Simulation summary

1. Rb4HCl3 [P4/mmm], -0.5% biaxial strain in the (100) plane: PBE0@PBE computed band gap 5.05 eV
2. BaTiS3 [Pm-3m]: SCAN computed band gap 0.00 eV; vs experiment: BaTiS3 (quasi-1D hexagonal, P63cm): band gap 0.35 eV (polarised infrared transmission)
3. PbGeSSe [Pmc21], (010)-plane biaxial strain: -1%: DFT-PBEsol (remark: doubtful) computed band gap 0.77 eV
4. MoSSe, freestanding sheet, uniaxial strain of +1.5% in the sheet plane, transverse to the shortest primitive vector, no Poisson relaxation: GFN1-xTB (tight binding) computed band gap 1.12 eV
5. LiNa5F6 [C2/m], -1.5% [100] uniaxial strain, lateral dimensions fixed: HSE06@PBE computed band gap 8.56 eV
6. WTaSe4, freestanding sheet, uniaxially strained in-plane by +2%, normal to a shortest lattice vector: PW91 computed band gap 0.00 eV
7. ordered AlSe0.5S0.5 [Cm]: HSE06@PBE computed band gap 1.98 eV
8. SnPbBa2O6 [P4/mmm], +1% [110] uniaxial strain, lateral dimensions fixed: r2SCAN+D3(BJ) computed band gap 0.00 eV
9. Cu2SrSb2 [P4/nmm]: rev-vdW-DF2 computed band gap 0.00 eV; vs experiment: band gap 0 eV (a metal, no gap)
10. Ge3P4 [Fd-3m]: hybrid DFT (HSE06) computed band gap 0.00 eV
11. Ruddlesden-Popper HfSr2O4: WC computed band gap 3.63 eV
12. ordered Ge0.2Si0.8C [P3m1], (0001)-plane biaxial strain: -0.5%: HSE06@PBE computed band gap 2.24 eV
13. ordered Hg0.8Zn0.2Se0.2Te0.8 [R3m]: PBEsol0 computed band gap 0.52 eV
14. rock-salt MgO: DFT (LDA) computed band gap 5.04 eV; vs experiment: band gap 7.8 eV (magnesia)
15. Cu3Co3FeW [P-4m2]: DFT-PBE computed band gap 0.00 eV
16. Sr2YSbO6 [I4/m]: HSE06@PBE computed band gap 5.38 eV
17. CeO2 [I41/amd]: B3LYP+D3(BJ)-ATM computed band gap 3.80 eV; vs experiment: CeO2 (Fm-3m): band gap 3.2 eV (approximate value)
18. SnGeCO [P3m1]: r2SCAN+rVV10 computed band gap 0.00 eV
19. ordered Mg0.2Zn0.8O [R3m], (0001)-plane biaxial strain: -1.5%: DFT-PBE computed band gap 0.97 eV; vs experiment: Mg0.2Zn0.8O (wurtzite, P63mc): band gap 3.58 eV (film, 300 K, UV-Vis transmittance and reflectance)
20. ordered Ge0.25Si0.75O2 [P-4], (001)-plane biaxial strain: +1%: DFT-PBE computed band gap 5.29 eV
21. TlSe-type InTlS2 [I4/mcm], strained +4.5% in shear between [001] and [100]: GW (G₀W₀@PBEsol) computed band gap 1.64 eV; vs experiment: unstrained InTlS2 (layered, C2/c): band gap 2.28 eV (fundamental absorption edge)
22. MnPtNiIn [F-43m]: revPBE computed band gap 0.00 eV
23. ordered Ga0.5Al0.5Sb [P3m1], (11-20)-plane biaxial strain: +1%: B3LYP computed band gap 1.12 eV
24. LaYGa2S6 [R32], at 15 GPa: HSE06@PBE computed band gap 1.58 eV